Calculated properties

rVV10 predicts that Cr<sub>2</sub>CdSe<sub>4</sub> spinel has an aggregate shear modulus of 23.8 GPa, an E (polycrystalline average) of 63.8 GPa, a Poisson's ratio (polycrystalline average) of 0.342, an elastic stiffness c11 of 87.7 GPa, an elastic stiffness c12 of 56.9 GPa and an elastic stiffness c13 of 56.9 GPa. AM05 gives gamma′-AlNi<sub>3</sub> (space group Pm-3m) a lattice constant a of 3.518 Å. When it is measured, a = 3.56 Å (L12, no ternary addition). vdW-DF-cx gives GaZrPd<sub>2</sub> (space group Fm-3m) a lattice constant a of 6.383 Å. In the lab, it shows a = 6.375 Å (polycrystal, powder XRD). vdW-DF3-opt2 gives pyrite-type RuS<sub>2</sub> (space group Pa-3) a ΔE<sub>f</sub> of -0.7 eV/atom. Experimentally, it has a formation enthalpy of -47 kcal/mol (298 K). LDA predicts that InSmBa<sub>2</sub>Se<sub>5</sub> (space group Cmc2<sub>1</sub>) has a volume of 28 Å^3/atom. When it is measured, the volume is 29.67 Å³/atom (153 K, diffraction). vdW-DF2 predicts that CdK<sub>3</sub>B<sub>5</sub>O<sub>10</sub> (space group P2<sub>1</sub>/c) has a calculated E<sub>gap</sub> of 3.5 eV. optB88-vdW gives Heusler GaVMn<sub>2</sub> a m<sub>spin</sub>(Mn) of 1.36 Bohr magnetons and a m<sub>spin</sub>(V) of 0.73 Bohr magnetons. Experimentally, it has an ordered moment of 1.28 μB (for Mn, with roughly 8% anti-site disorder, at 6 K, by neutron diffraction) and an ordered moment of 0.7 μB (for V, with roughly 8% anti-site disorder, at 6 K, by neutron diffraction). r2SCAN+D3 predicts that CuPbAsS<sub>3</sub> (space group Pmn2<sub>1</sub>) has a static dielectric constant of 20. As measured, CuPbAsS3 (Pmn21) has a static permittivity of 40 (seligmannite, 295 K, at 2 GHz). r2SCAN+D4 predicts that ε-FeSi (space group P2<sub>1</sub>3) has a m<sub>spin</sub>(Fe) of 0.10 Bohr magnetons. r²SCAN predicts that α-ThC<sub>2</sub> (space group C2/c) has a ΔE<sub>f</sub> of -0.4 eV/atom. In experiments on it, the formation enthalpy is -117.2 kJ/mol (monoclinic, 298 K). vdW-DF3-opt2 gives Ga<sub>5</sub>Gd<sub>3</sub>O<sub>12</sub> garnet a v<sub>L</sub> of 6.18 km s⁻¹, a transverse speed of sound of 3.37 km s⁻¹ and a T<sub>Debye</sub> of 489 K. Experiment gives Ga5Gd3O12 (Ia-3d) a longitudinal speed of sound of 6.393 km/s (garnet, single crystal, 298 K, Hill average of single-crystal constants, adiabatic, ultrasonic pulse), a transverse speed of sound of 3.529 km/s (garnet, single crystal, 298 K, Hill average of single-crystal constants, adiabatic, ultrasonic pulse) and a Debye temperature of 512 K (garnet, single crystal, from elastic constants, from measured elastic constants, Brillouin scattering). LAK gives InKSe<sub>2</sub> (space group C2/c) (geometry optimized at the r²SCAN+rVV10 level) a calculated E<sub>gap</sub> of 2.4 eV. In the lab, InKSe2 (C2/c) shows a band gap of 2.71 eV (film, UV/visible spectroscopy). PBE+D3 predicts that rock-salt CsF has an optical permittivity ε<sub>opt</sub> of 2.33. In experiments on it, the electronic permittivity is 2.16 (293 K). HSE06 gives Al<sub>2</sub>Mg<sub>3</sub>Si<sub>3</sub>O<sub>12</sub> garnet (based on the r2SCAN crystal structure) a calculated E<sub>gap</sub> of 7.0 eV. When Al2Mg3Si3O12 (Ia-3d) is measured, the band gap is 8.7 eV (pyrope, 300 K, normal-incidence specular reflectance). PBE0 predicts that AlB2-type ZrB<sub>2</sub> has a volume of 10 Å^3/atom. As measured, it has a volume of 10.18 Å³/atom (diffraction). HSE06 gives FePS<sub>3</sub> (space group C2/m) a calculated smallest direct band-gap energy E<sub>g</sub>,dir of 2.68 eV. r2SCAN with independent particles and HSE06's gap, where absorption reaches 1 per μm gives Mn<sub>2</sub>BaAs<sub>2</sub> (space group I4/mmm) (based on the r2SCAN crystal structure) (remark: by direct transitions alone, 0.28 eV above the indirect gap) a calculated optical band gap of 1.33 eV. When it is measured, the band gap is 0.86 eV (single crystal, infrared transmission). PET-MAD (a learned potential that was trained on r2SCAN), at its own relaxed structure and not DFT's gives B2 IrAl (space group Pm-3m) a ΔE<sub>f</sub> of -1.0 eV/atom. Experimentally, it has a formation enthalpy of -185.5 kJ/mol, or -0.9613 eV/atom (powder, direct synthesis calorimetry). rVV10 gives Ni3V2O8 (space group Cmce) (remark: in its own antiferromagnetic order) a net magnetic moment μ of 0.0 μ_B/atom. BLYP predicts that KTiO<sub>5</sub>As (space group Pna2<sub>1</sub>) (remark: of the electrons alone, at long wavelengths) has a RI of 1.92 and an optical birefringence of 0.0966. Experimentally, it has a size of the birefringence of 0.0863 (at 1064 nm). revPBE predicts that cubic Laves phase Co<sub>2</sub>Nb has a ΔE<sub>f</sub> of -0.1 eV/atom. In experiments on it, the formation enthalpy is -13.7 kcal/mol (298 K). B3LYP gives Th3P4-type La<sub>3</sub>S<sub>4</sub> a volume of 25 Å^3/atom. In experiments on it, the volume is 23.52 Å³/atom (diffraction). PBE+D3 predicts that AlB2-type MgB2 (space group P6/mmm) has a compression modulus of 156 GPa. Measurements on MgB2 (P6/mmm) find a bulk modulus of 151 GPa. HISS gives chalcopyrite FeAgSe<sub>2</sub> (based on the r2SCAN crystal structure) a calculated E<sub>gap</sub> of 2.1 eV. When FeAgSe2 (I-42d) is measured, the band gap is 0.23 eV (chalcopyrite). PBEsol predicts that W<sub>2</sub>BiErO<sub>9</sub> (space group Pnma) (remark: 4f levels left out) has a calculated E<sub>gap</sub> of 2.6 eV. LDA gives Be<sub>4</sub>B (space group P4/nmm) a lattice constant a of 3.302 Å and a lattice parameter c of 6.893 Å. Measurements on it find a = 3.369, c = 7.05 Å (diffraction). r²SCAN predicts that MnGdO<sub>3</sub> (space group Pnma) has a lattice constant a of 5.836 Å, a lattice constant b of 7.450 Å and a lattice parameter c of 5.329 Å. Measurements on it find a = 5.318, b = 5.866, c = 7.431 Å (orthorhombic distorted perovskite (Pbnm), single crystal, Pbnm setting, on the paper's own axes). PBE, Reuss's bound, as under hydrostatic pressure gives galenobismutite (Bi<sub>2</sub>PbS<sub>4</sub>) (remark: it relaxed far from the starting structure) a compression modulus of 29 GPa. As measured, it has a bulk modulus of 43.9 GPa (galenobismutite, single crystal, single-crystal X-ray diffraction). revPBE gives tetragonal Nd₄InSbS₉ (space group P4₃2₁2) a ΔE<sub>f</sub> of -1.5 eV/atom. PBEsol gives double perovskite FeNaCs<sub>2</sub>Cl<sub>6</sub> (remark: without LO-TO splitting) a highest-frequency Γ mode without LO–TO splitting of 284 1/cm. In experiments on FeNaCs2Cl6 (Fm-3m), the highest zone-centre phonon is 299.7 cm⁻¹ (single crystal, 110 K, polarised Raman scattering). LC-ωPBE gives In<sub>2</sub>Na<sub>2</sub>SiS<sub>6</sub> (space group Cc) (based on the r2SCAN crystal structure) a calculated E<sub>gap</sub> of 8.6 eV. In the lab, it shows a band gap of 3.27 eV (monoclinic). HSEsol gives YAG (Al<sub>5</sub>Y<sub>3</sub>O<sub>12</sub>) a frequency of the highest optical mode at Γ with LO–TO splitting of 883 1/cm.